Computed values

formula	space group	case	measured	functional	result
triclinic NiO10Se2V2	P-1	gap: own, wavelength: 496, thickness: 200	-	r2SCAN+U	calculated offset of the absorption edge above E_g 0.19 eV; calculated E_P at the smallest direct gap 0.03 eV; index of refraction at 496 nm 3.11; birefringence value (Δn) at λ = 496 nm 1.225
hexagonal InO3Y	P6_3cm	-	band gap = 3.8 eV (powder, diffuse reflectance edge)	hybrid DFT (HSE06)	calculated energy gap 3.60 eV